First-principles data

Q: What does DFT (PBE) give for Pb2ZrTiO6 (PZT 50/50) (P4/mmm) (external pressure of 3 GPa)?
A: The calculated min. direct gap is 1.678 eV.

Q: What does rigid-ion Morse (force field) give for MgZnO2 (C2/m)?
A: The volume is 9.3 Å^3/atom.

Q: What does PET-OMat-S (machine-learned potential) give for B2 AuZn (Pm-3m)?
A: The Voigt–Reuss–Hill shear modulus is 17.85 GPa, the isotropic Young's modulus in the Voigt–Reuss–Hill (VRH) scheme is 50.79 GPa, the elastic tensor component C11 is 114.2 GPa, the elastic tensor component C12 is 106.5 GPa, the elastic tensor component C44 is 42.69 GPa and the isotropic Poisson ratio (VRH) is 0.422.
Measurements on it find a C11 of 141.8 GPa (single crystal, ultrasonic pulse echo), a C12 of 133.9 GPa (single crystal, experiment) and a C44 of 66.6 GPa (single crystal, 0 K, resonant ultrasound spectroscopy).

Task: estimate the DFT-LDA result for YTaO4 (yttrium tantalate) (P-4m2).
Answer: volume 11.0 Å^3/atom
In experiments on YTaO4 (P2/c), the volume is 12.21 Å³/atom (diffraction).

Q: What does DFT (PBE) give for TaCr5N6 (C2/m)?
A: The volume is 8.6 Å^3/atom.

Q: What does RPBE+U give for sulvanite-type copper tantalum selenide (-1.5% uniaxial deformation along [111])?
A: The elastic strain energy is 0.697 meV per atom and the uniaxial stress (+ tensile, − compressive) is -0.536 GPa.

Task: estimate the r2SCAN meta-GGA result for TiNiGe2Si2 (C2) (external pressure of 5 GPa).
Answer: electronic density of states near the Fermi level (within about 0.2 eV) 0.531 states/eV per atom

Task: estimate the DFT (PBE) result for zinc-blende SnGe (external pressure of 6 GPa) (remark: without LO-TO splitting).
Answer: highest phonon wavenumber at q = 0 (without LO–TO splitting) 249 cm-1

Q: What does r2SCAN meta-GGA give for HgV2P4O14 (P-1) ((010) plane strained biaxially by -1%)?
A: The maximum spin magnetic moment on a single atom is 1.832 μB.

Q: What does MACE-MPA-0 (machine-learned potential) give for Sn2ScTaO6 (Amm2)?
A: The Voigt–Reuss–Hill shear modulus is 30.68 GPa and the isotropic Young's modulus in the Voigt–Reuss–Hill (VRH) scheme is 82.75 GPa.

Q: What does r2SCAN meta-GGA give for Zr2GeSiO8 (I-4)?
A: The calculated band gap Eg is 4.71 eV.

Q: What does DFT-LDA give for VAg3 (Pm-3m) (-1% uniaxial strain along [111])?
A: The electronic density of states near the Fermi level (within about 0.2 eV) is 0.772 states/eV per atom, the ⟨vF⟩ is 3.236 10⁵ m/s, the spin polarization P close to the Fermi level is 32.03 % and the maximum spin magnetic moment on a single atom is 2.620 μB.

Task: estimate the PET-MAD-S 1.6 (machine-learned potential) result for SnSi4Ge5 (I-4) (-1% uniaxial strain along [001]).
Answer: volume 22.6 Å^3/atom

Q: What does AM05 give for MoAg (Cmmm) (-1.5% uniaxial strain along [100])?
A: The electronic density of states near the Fermi level (within about 0.2 eV) is 0.671 states/eV per atom, the ⟨vF⟩ is 5.628 10⁵ m/s, the elastic strain energy is 0.410 meV per atom and the uniaxial stress (+ tensile, − compressive) is -0.735 GPa.

Q: What does DFT-LDA give for Ge2Si3C3Sn2 (R3m) ((0001) plane strained biaxially by +2%, remaining dimensions unchanged)?
A: The elastic strain energy is 10.69 meV per atom and the average in-plane stress (σxx + σyy)/2 (tensile > 0) is 5.098 GPa.

Task: estimate the DFT (PBEsol) result for tellurium-I.
Answer: compression modulus 49 GPa
In experiments on it, the bulk modulus is 23 GPa (298 K, isothermal).

Task: estimate the Tersoff (force field) result for C3Si (P3m1).
Answer: volume 8.8 Å^3/atom

Q: What does PET-OMat-S+D3(BJ) (machine-learned potential) give for NaCl-type magnesium selenide (-0.75% uniaxial deformation along [110])?
A: The elastic strain energy is 0.416 meV per atom and the uniaxial stress (+ tensile, − compressive) is -0.865 GPa.

Q: What does MACE-MPA-0 (machine-learned potential) give for Cr2NbN3 (Immm) (remark: without LO-TO splitting)?
A: The highest phonon wavenumber at q = 0 (without LO–TO splitting) is 482 cm-1.

Q: What does r2SCAN meta-GGA give for stannite CCdTS (I-42m) ((001) plane strained biaxially by -1.2%)?
A: The calculated min. direct gap is 0.337 eV.
When unstrained Cu2CdSnS4 (tetragonal, I-42m) is measured, the band gap is 1.38 eV.

Task: estimate the HSE06@PBE result for HfPtS4 (P2/m) ((100) plane strained biaxially by +1.5%).
Answer: calculated band gap Eg 1.39 eV

Q: What does DFT (PBEsol) give for Sc2AlBiO6 (R3)?
A: The volume is 11.5 Å^3/atom.

Q: What does BLYP give for ScBO3 (R-3c) (on the lattice of AlBO3)?
A: The calculated band gap Eg is 4.97 eV.

Q: What does PBE+D3(BJ) give for TiSn2PtS8 (P2/m) (-0.75% uniaxial strain along [100])?
A: The volume is 20.2 Å^3/atom.